Calculated properties

Within PBEsol, Mg₂Hg₃S₄Se in Imm2 is found to have a computed direct band gap of 0.519 eV. Within HSE12+SOC, stannite Cu₂HgGeS₄ in I-42m (+1% biaxial strain in the (100) plane) is found to have a computed direct band gap of 1.594 eV, a strain energy of 1.001 meV per atom and an avg. in-plane stress (+ = tension) of 0.795 GPa. When unstrained Cu2HgGeS4 (high-temperature orthorhombic, Pmn21) is measured, the band gap is 1.6 eV. Tl₂PbMo₂O₈ in R-3m was studied in AM05, where its computed direct band gap equals 3.216 eV. Within ωB97X, α-plumbous oxide in P4/nmm is found to have a computed direct band gap of 7.450 eV. When it is measured, the smallest direct gap is 2.84 eV (300 K, optical absorption).